First-principles data

| Compound | Space group | Case | Method | Remark | Result | lab value |
|---|---|---|---|---|---|---|
| TaMo | Pm-3m | on the lattice of WMo | MS2 | - | DOS near EF (about ±0.2 eV) 0.525 states/eV per atom | - |
| cubic MgNiBi | F-43m | on the lattice of MgNiSb | DFT (LDA) | - | DOS near EF (about ±0.2 eV) 0.417 states/eV per atom; average band velocity magnitude at EF 7.752 10⁵ m/s; largest local magnetic moment (spin contribution) 0.000 Bohr magnetons | - |
| rhombohedral Hf2CO | R3m | - | DFT-PBEsol | - | DOS near EF (about ±0.2 eV) 0.393 states/eV per atom; direction-averaged Drude plasma frequency 3.787 eV; ħω_p,ab 3.669 eV; c-axis Drude plasma frequency 4.014 eV; ρ × λ (directional average) 16.79 10⁻¹⁶ Ω m²; (ρλ)_ab 18.59 10⁻¹⁶ Ω m² | - |
| hexagonal MoB (molybdenum monoboride) | P-6m2 | - | DFT-PBEsol | - | DOS near EF (about ±0.2 eV) 0.888 states/eV per atom; average band velocity magnitude at EF 4.211 10⁵ m/s; direction-averaged Drude plasma frequency 7.021 eV; ħω_p,ab 6.412 eV; c-axis Drude plasma frequency 8.102 eV; ρ × λ (directional average) 5.250 10⁻¹⁶ Ω m² | - |
| tetragonal VCd3 | I4/mmm | - | DFT-PBEsol | - | DOS near EF (about ±0.2 eV) 0.797 states/eV per atom; average band velocity magnitude at EF 3.370 10⁵ m/s; spin polarisation of the electronic states near the Fermi level 32.90 %; stiffness matrix element C11 84.77 GPa; stiffness matrix element C12 88.09 GPa; stiffness matrix element C13 67.57 GPa | - |
| rock-salt cadmium(II) oxide | - | - | DFT-PBEsol | doubtful | DOS near EF (about ±0.2 eV) 0.048 states/eV per atom | - |
| tetragonal VTaNbC3 | I4mm | - | DFT-PBE | - | DOS near EF (about ±0.2 eV) 0.424 states/eV per atom | - |
| tetragonal HfTiNbN3 | I4mm | - | DFT-PBEsol | - | DOS near EF (about ±0.2 eV) 0.368 states/eV per atom | - |
| trigonal TaNbC | P3m1 | - | DFT-r2SCAN | - | DOS near EF (about ±0.2 eV) 0.244 states/eV per atom; average band velocity magnitude at EF 4.095 10⁵ m/s; Hill-averaged shear modulus GH 131.3 GPa; Hill-averaged Young's modulus 335.7 GPa; stiffness matrix element C11 461.1 GPa; stiffness matrix element C12 161.2 GPa | - |
| IrO2 | P42/mnm | -2.25% biaxial strain in the (100) plane, other dimensions held | DFT-PBEsol | - | DOS near EF (about ±0.2 eV) 0.439 states/eV per atom; direction-averaged Drude plasma frequency 4.125 eV; ρ × λ (directional average) 11.45 10⁻¹⁶ Ω m²; total energy per atom referenced to zero strain 24.98 meV per atom; mean biaxial stress (tension positive) -17.80 GPa | - |
| cubic NaAu (sodium auride) | Fd-3m | on the lattice of NaIn | DFT-PBEsol | - | DOS near EF (about ±0.2 eV) 0.351 states/eV per atom; average band velocity magnitude at EF 6.464 10⁵ m/s; direction-averaged Drude plasma frequency 4.413 eV; ρ × λ (directional average) 19.27 10⁻¹⁶ Ω m² | - |
| rock-salt zirconium mononitride | - | +2.4% biaxial strain in the (001) plane | DFT-PBE | - | DOS near EF (about ±0.2 eV) 0.348 states/eV per atom; average band velocity magnitude at EF 9.679 10⁵ m/s; direction-averaged Drude plasma frequency 8.426 eV; ħω_p,ab 8.301 eV; c-axis Drude plasma frequency 8.671 eV; ρ × λ (directional average) 6.963 10⁻¹⁶ Ω m² | ZrN (Fm-3m): plasma energy 8.08 eV (film, Drude-Lorentz fit to a published dielectric function), plasma energy 7.35 eV (film, 295 K, Drude-Lorentz fit to published optical spectra) |
| cubic ZrW3N4 | Pm-3m | on the lattice of ZrTi3N4 | DFT-PBE | doubtful | DOS near EF (about ±0.2 eV) 0.518 states/eV per atom | - |
| VRuN | P4/nmm | - | DFT-PBEsol | - | DOS near EF (about ±0.2 eV) 0.769 states/eV per atom; Hill-averaged shear modulus GH 182.3 GPa; Hill-averaged Young's modulus 460.6 GPa; stiffness matrix element C11 570.0 GPa; stiffness matrix element C12 208.0 GPa; stiffness matrix element C13 215.1 GPa | - |
| B2 LuAu | - | - | DFT-PBEsol | - | DOS near EF (about ±0.2 eV) 0.479 states/eV per atom; average band velocity magnitude at EF 7.145 10⁵ m/s; Hill-averaged shear modulus GH 41.93 GPa; Hill-averaged Young's modulus 111.3 GPa; stiffness matrix element C11 153.2 GPa; stiffness matrix element C12 84.15 GPa | - |
| A15 trivanadium silicide | - | - | DFT (LDA) | - | DOS near EF (about ±0.2 eV) 1.488 states/eV per atom | - |
| trigonal Ti2TaC2N | P-3m1 | on the lattice of Hf2TaC2N | DFT-r2SCAN | - | DOS near EF (about ±0.2 eV) 0.385 states/eV per atom | - |
| rhombohedral NiRu | R-3m | - | DFT-PBEsol | - | DOS near EF (about ±0.2 eV) 1.319 states/eV per atom; average band velocity magnitude at EF 3.679 10⁵ m/s; direction-averaged Drude plasma frequency 7.534 eV; ħω_p,ab 7.885 eV; c-axis Drude plasma frequency 6.779 eV; ρ × λ (directional average) 4.606 10⁻¹⁶ Ω m² | - |
| fluorite-type AuIn2 | - | +1% uniaxial strain along [001], other dimensions held | PBE+D3(BJ) | - | DOS near EF (about ±0.2 eV) 0.349 states/eV per atom; average band velocity magnitude at EF 11.45 10⁵ m/s; total energy per atom referenced to zero strain 0.486 meV per atom; uniaxial tensile stress (negative in compression) 0.820 GPa | - |
| cubic TaW2Nb | F-43m | - | DFT-PBEsol | - | DOS near EF (about ±0.2 eV) 0.656 states/eV per atom; average band velocity magnitude at EF 7.180 10⁵ m/s; Hill-averaged shear modulus GH 79.53 GPa; Hill-averaged Young's modulus 216.3 GPa; stiffness matrix element C11 398.6 GPa; stiffness matrix element C12 186.9 GPa | - |
| hexagonal NbMoSiC | P-6m2 | - | DFT-PBEsol | - | DOS near EF (about ±0.2 eV) 0.464 states/eV per atom; Hill-averaged shear modulus GH 110.4 GPa; Hill-averaged Young's modulus 286.0 GPa; stiffness matrix element C11 334.9 GPa; stiffness matrix element C12 158.2 GPa; stiffness matrix element C13 200.6 GPa | - |
| rock-salt hafnium monocarbide | Fm-3m | +1% biaxial strain in the (001) plane | DFT (LDA) | - | DOS near EF (about ±0.2 eV) 0.147 states/eV per atom; direction-averaged Drude plasma frequency 3.461 eV; ħω_p,ab 3.486 eV; c-axis Drude plasma frequency 3.408 eV; ρ × λ (directional average) 27.95 10⁻¹⁶ Ω m²; (ρλ)_ab 27.39 10⁻¹⁶ Ω m² | - |
| CaCuO2 | P4/mmm | -1% biaxial strain in the (100) plane | DFT-PBEsol | - | DOS near EF (about ±0.2 eV) 0.176 states/eV per atom; average band velocity magnitude at EF 6.673 10⁵ m/s; direction-averaged Drude plasma frequency 4.383 eV; ρ × λ (directional average) 18.05 10⁻¹⁶ Ω m²; total energy per atom referenced to zero strain 1.740 meV per atom; mean biaxial stress (tension positive) -2.478 GPa | - |
| fcc aluminum | - | at 12 GPa | DFT-PBEsol | - | DOS near EF (about ±0.2 eV) 0.356 states/eV per atom; average band velocity magnitude at EF 14.57 10⁵ m/s; Hill-averaged shear modulus GH 58.22 GPa; Hill-averaged Young's modulus 152.4 GPa; stiffness matrix element C11 195.9 GPa; stiffness matrix element C12 101.5 GPa | Al (Fm-3m) at ambient pressure: shear modulus 26 GPa (bulk), C11 106.8 GPa (single crystal, 298 K, adiabatic); Al (fcc, Fm-3m) at ambient pressure: Young's modulus 68.9 GPa, C12 61 GPa (single crystal, 298 K) |
| NiB | Cmcm | at 12 GPa | LDA (VWN) | - | DOS near EF (about ±0.2 eV) 0.267 states/eV per atom; average band velocity magnitude at EF 4.989 10⁵ m/s | - |
| rhombohedral PtCoO2 | R-3m | - | DFT-r2SCAN | - | DOS near EF (about ±0.2 eV) 0.131 states/eV per atom | - |
| rock-salt TiN | Fm-3m | - | DFT-PBE | - | DOS near EF (about ±0.2 eV) 0.407 states/eV per atom; average band velocity magnitude at EF 7.265 10⁵ m/s | - |
| tetragonal Mo2IrCu | P4mm | - | DFT-PBE | - | DOS near EF (about ±0.2 eV) 1.219 states/eV per atom; average band velocity magnitude at EF 2.218 10⁵ m/s | - |
| beta-brass (CuZn) | Pm-3m | +1% biaxial strain in the (111) plane | DFT-PBE | - | DOS near EF (about ±0.2 eV) 0.255 states/eV per atom; average band velocity magnitude at EF 13.31 10⁵ m/s; direction-averaged Drude plasma frequency 9.542 eV; ħω_p,ab 9.527 eV; c-axis Drude plasma frequency 9.573 eV; ρ × λ (directional average) 7.331 10⁻¹⁶ Ω m² | - |
| hexagonal tungsten carbide | - | - | vdW-DF-C09 | - | DOS near EF (about ±0.2 eV) 0.147 states/eV per atom | - |
| HfTaCN | P4/mmm | on the lattice of TiTaCN | DFT (LDA) | - | DOS near EF (about ±0.2 eV) 0.271 states/eV per atom; average band velocity magnitude at EF 9.960 10⁵ m/s | - |
| CsCl-type BePd | - | - | optB86b-vdW | - | DOS near EF (about ±0.2 eV) 0.414 states/eV per atom; average band velocity magnitude at EF 6.050 10⁵ m/s; direction-averaged Drude plasma frequency 7.109 eV; ρ × λ (directional average) 7.815 10⁻¹⁶ Ω m² | - |